DFT results

With DFT-PBE, we obtain for CdI2-type VCl2 an average volume per atom of 24.8 Å^3/atom.
With DFT-PBE, we obtain for MnLaCaH6 (space group F-43m) an average volume per atom of 10.4 Å^3/atom.
With DFT-r2SCAN, we obtain for Sn4Au3Li (space group P6_3mc) an average volume per atom of 22.9 Å^3/atom. Experiment gives Sn4Au3Li (P63mc) a volume of 22.36 Å³/atom (diffraction).
Calculations on VCrO3 (space group R32) with r2SCAN+U yield an average volume per atom of 9.9 Å^3/atom.